Li16Hf8WMo7O48 (No. 1)
functional: r2SCAN+U
total magnetic moment per atom: 0.0 μB/atom

HfMoTe2S2 (No. 156)
functional: DFT (r2SCAN)
mean atomic volume: 26 Å^3/atom

LaTe2S (No. 63)
functional: DFT (PBEsol)
mean atomic volume: 28 Å^3/atom

LiAuGe2Cl6 (No. 1)
functional: DFT (r2SCAN)
calculated density: 3.32 g/cm³
decomposition energy ΔEd (compound minus competing phases): 25 meV/atom
cohesion energy: 3.13 eV atom⁻¹

BiTe2 (No. 164)
functional: rev-vdW-DF2
theoretical band gap: 0.0 eV

CaPb2SnTe4(01-15) surface (No. 166)
functional: DFT (r2SCAN)
γ_surf: 0.3 J m-2

Sn3Te2Se (Pnma)
functional: phonons at Γ and the response to a field (r2SCAN+rVV10)
static dielectric constant used in AMSET: 35.0
effective polar-mode energy Epo: 18 meV

Al2O3 (No. 62), temperature: 300, grain: 20
functional: hybrid DFT (HSE06)
lattice thermal conductivity along the most conductive direction at 300 K from the Boltzmann transport equation with HSE06: 44.16 W/(m·K)
orientation-averaged phonon thermal conductivity at 300 K excluding phonon-isotope scattering (BTE with the HSE06 hybrid functional): 31.64 W/(m·K)
fractional four-phonon scattering rate Γ4/Γ_tot of heat-carrying phonons at 300 K from the HSE06 Boltzmann transport equation (BTE): 3.0 %
Λ at κ_cum/κL = 0.5 (HSE06 phonon BTE, 300 K): 52.6 nm
phonon thermal conductivity along a at 300 K from the BTE with HSE06 force constants: 28.66 W/(m·K)
lattice contribution to the thermal conductivity along b at 300 K (Boltzmann transport, HSE06 hybrid functional): 44.16 W/(m·K)
measured: Al2O3 (R-3c): thermal conductivity 37.7 W/(m K) (in the basal plane, 295 K, lock-in micro-thermography)

Ag2SeS (R-3m)
functional: r2SCAN+rVV10
mean atomic volume: 19 Å^3/atom

B6O7N5H11 (No. 2)
functional: HSE06+D3
formation energy: -1.3 eV atom⁻¹

Zr2Nb6MoPb (P4/mmm)
functional: isotropic Eliashberg theory in r2SCAN
isotropic Eliashberg Tc: 8.3 K

Pb2BiIn3S8(11-1) surface (No. 12)
functional: DFT (r2SCAN)
γ_surf: 0.3 J m-2

MgSi7C7 (P3m1), (01-12) surface
functional: DFT (r2SCAN)
remark: may be polar
γ_surf: 2.6 J m-2

ThO2 (No. 225)
functional: r2SCAN+U
total magnetic moment per atom: 0.0 μB/atom

CuAlSi2As4 (No. 82), temperature: 300
functional: Boltzmann equation in PET-MAD, on a structure that the potential relaxed and DFT didn't
average κL at 300 K (MLIP, BTE): 22.75 W/(m·K)
highest principal lattice thermal conductivity at 300 K from the Peierls–Boltzmann equation with a machine-learned force field: 23.59 W/(m·K)
Boltzmann-transport lattice thermal conductivity κl along the poorest-conducting direction at 300 K from a machine-learned force field: 21.07 W/(m·K)
MLIP-based Boltzmann-transport lattice thermal conductivity anisotropy (highest/lowest direction) at 300 K: 1.12
average isotopically pure lattice thermal conductivity at 300 K (BTE, machine-learning potential): 23.02 W/(m·K)
mean relative phonon linewidth at 300 K (BTE, machine-learning potential): 0.62 %

BaCu4Al4 (No. 139)
functional: DFT (r2SCAN)
calculated density: 5.35 g/cm³
decomposition energy ΔEd (compound minus competing phases): 112 meV/atom
cohesion energy: 3.74 eV atom⁻¹
DOS at the Fermi level: 0.35 per eV per atom

TbB2C (No. 55)
functional: DFT (r2SCAN)
minimum over directions of the r2SCAN phonon-limited resistivity ρ at 300 K: 24.16 μΩ·cm
r2SCAN electrical resistivity anisotropy ratio (max/min): 1.82
r2SCAN electron-phonon resistivity at 77 K in the Ziman approximation: 2.65 μΩ·cm
phonon-limited TCR at 300 K: 0.487 % per K
Drude relaxation time at 300 K (r2SCAN): 11.0 fs
Drude plasma frequency calculated with r2SCAN: 3.65 eV

Ba2PtTiO6 (No. 225)
functional: r2SCAN+U
calculated density: 7.90 g/cm³
decomposition energy ΔEd (compound minus competing phases): 22 meV/atom

CaAlO(BO3) (Ccc2)
functional: HSEsol, of the electrons alone, at long wavelengths
index of refraction (n): 1.581
refractive index anisotropy (Δn): 0.045

NaMo3Tc3Te3Se5 (No. 146)
functional: r2SCAN+rVV10
mean atomic volume: 22 Å^3/atom

SrScSi(001) surface (No. 129)
functional: DFT (PBEsol)
γ_surf: 0.4 J m-2

TmS (No. 225)
functional: r2SCAN+rVV10
remark: 4f moments left out
total magnetic moment per atom: 0.0 μB/atom

TiRuO4 (No. 14)
functional: DFT (r2SCAN)
mean atomic volume: 10 Å^3/atom

Nb5TcNi2B6 (Cm)
functional: DFT (r2SCAN)
Young's modulus E: 461 GPa

Rb24Th12Se37 (No. 1)
functional: r2SCAN+rVV10
calculated density: 5.16 g/cm³
decomposition energy ΔEd (compound minus competing phases): 17 meV/atom
cohesion energy: 4.47 eV atom⁻¹

alpha-MgH2 (P42/mnm), start: HSE06
functional: G₀W₀@HSE06
minimum direct G0W0 band gap with spin-orbit coupling (HSE06 starting point): 7.46 eV
G0W0+SOC offset of the lowest direct gap above the band gap (HSE06 starting point): 0.92 eV

Ta8MoGa2Sn(01-14) surface (No. 164)
functional: DFT (r2SCAN)
WF: 4.5 eV

rock salt BaO (No. 225)
functional: hybrid DFT (HSE06)
theoretical minimum direct band gap: 3.32 eV
theoretical band gap with SOC: 3.28 eV
measured: smallest direct gap 3.98 eV (NaCl type, single crystal, 2 K, direct gap at X point), band gap 4.0 eV (rocksalt)

half-Heusler LiAlSi
functional: r2SCAN with the gap of HSE06, with independent particles
film k at 365 nm: 3.80
index of refraction of the film at 365 nm: 5.46

YInTe2 (R-3m)
functional: hybrid DFT (HSE06)
theoretical minimum direct band gap: 1.24 eV
theoretical band gap with SOC: 0.16 eV

CuBS2 (No. 161)
functional: DD-RSH-CAM with spin-orbit coupling
theoretical DD-RSH-CAM direct–fundamental gap difference Eg,dir − Eg: 0.07 eV

CuBe2AlS4 (No. 82)
functional: DFT (r2SCAN)
theoretical minimum direct band gap: 2.67 eV